Sn2PtS5Se, neutral Va_Sn (next to 6 S) in a sheet, simulation box of 27 atoms / HSE06 (remark: doubtful) / ionization potential 6.02 eV
SrZn2P2 [P-3m1], neutral Zn vacancy, 30-atom cell / r²SCAN / computed widest gap near the Fermi level 1.028 eV / computed gap between filled and empty levels 0.000 eV [measured: undoped SrZn2P2 (P-3m1): band gap = 1.7 eV (powder, diffuse reflectance)]
Hf2Fe3Sn [P63/mmc], (10-10) surface, 8.8 Å film / r²SCAN / work function 3.97 eV
Rb2CuF5 [P4/mmm], neutral F vacancy (5-fold site), 32-atom cell / r²SCAN / net spin moment of the cell 1 μB / largest spin moment on one atom 1.156 μB